DFT results

HLE16 run on LiCaN (space group P42/mmc) finished: computed energy gap = 2.17 eV
GGA-PBEsol run on BeCuSb (space group R-3m) finished: computed energy gap = 0.00 eV
HSE run on CsNaAg2Se2 (space group P-3m1) finished: computed energy gap = 1.07 eV
HISS run on NiTeSe (space group P3m1), fixed PdTeSe cell finished: computed energy gap = 0.00 eV
HSE run on Pb2GeSn (space group Pmm2), pressurized to 4.5 GPa finished: computed energy gap = 0.00 eV
HSE run on HZO (space group I-4m2) finished: computed energy gap = 5.71 eV
HSE run on Zr2MoRh (space group P4/mmm) finished: computed energy gap = 0.00 eV
r²SCAN run on Fe6SnGe (space group P4/mmm), fixed Fe6AlGe cell finished: computed energy gap = 0.00 eV
HSE06+D3 run on Y4Se3SCl4 (space group Fmm2) finished: computed energy gap = 3.42 eV
r²SCAN run on IrCuZn4Si2 (space group P-6m2) finished: computed energy gap = 0.00 eV
M05 run on rock salt strontia (space group Fm-3m), -0.8% [111] uniaxial strain finished: computed energy gap = 6.04 eV [experiment: unstrained SrO (Fm-3m): band gap = 5.8 eV]
PBEsol+U run on Ag2HgSiSTe3 (space group Cm) finished: computed energy gap = 0.31 eV
SG4 run on SnSi3 (space group Cmcm), (001)-plane biaxial strain: -2% finished: computed energy gap = 0.00 eV
HSE run on LaZrNi2 (space group Amm2) finished: computed energy gap = 0.00 eV
DFT-LDA run on Si4GeSn3 (space group R3m), (0001)-plane biaxial strain: -2% finished: computed energy gap = 0.00 eV
PBEsol+DMFT run on sodium triniobate (space group C2/c) finished: computed energy gap = 4.32 eV
sX-LDA run on NaLi2LaBi2 (space group P-3m1) (remark: doubtful: the gap is so narrow that the bands may be crossed or inverted) finished: computed energy gap = 0.10 eV
GW (G0W0@HSE06) run on cubic perovskite BZO finished: computed energy gap = 5.25 eV [experiment: band gap = 5.3 eV (cubic perovskite)]
HLE17 run on Zn2Hg2Se2STe (space group Pm) finished: computed energy gap = 0.57 eV
r²SCAN run on Ga5N2As3 (space group Imm2) finished: computed energy gap = 0.00 eV
optB86b-vdW run on Mn2OsSi (space group Pmmm), fixed Mn2FeSi cell finished: computed energy gap = 0.00 eV
HSE run on GeFBr (space group Pmn21) finished: computed energy gap = 3.78 eV
rev-vdW-DF2 run on A15 Zr3Sn (space group Pm-3n) finished: computed energy gap = 0.00 eV [experiment: band gap = 0 eV (A15, a metal, no gap)]
PBEsol+DMFT run on dimanganese phosphide (space group I4/mcm) finished: computed energy gap = 0.00 eV [experiment: Mn2P (P-62m): band gap = 0 eV (a metal, no gap)]
r²SCAN run on MgZrRu4 (space group F-43m), (001)-plane biaxial strain: +1% finished: computed energy gap = 0.00 eV
HSE run on Na2GeMoN4 (space group I-4), -1.6% [001] uniaxial strain finished: computed energy gap = 2.86 eV
HSE run on dinickel boride (space group I4/mcm), +2.4% [001] uniaxial strain finished: computed energy gap = 0.00 eV [experiment: unstrained Ni2B (I4/mcm): band gap = 0 eV (metallic, no gap)]
LAK run on MgLu3O (space group Pm-3m) finished: computed energy gap = 0.00 eV
TASK run on Mg3CdO4 (space group Pmmm), fixed Mg3ZnO4 cell finished: computed energy gap = 3.91 eV
DFT-LDA run on RbAgGaF5 (space group Pmmm) finished: computed energy gap = 2.64 eV
HSE run on In2GaAlP3Sb (space group Cm), (001)-plane biaxial strain: +1% finished: computed energy gap = 0.95 eV
DD-r2SCANH run on Ga4AlSb5 (space group R3m) finished: computed energy gap = 0.82 eV [experiment: Al0.2Ga0.8Sb (alloy, F-43m): band gap = 0.94 eV (300 K, cast ingot, p-type 8.6e17 to 2.8e18 cm-3, optical)]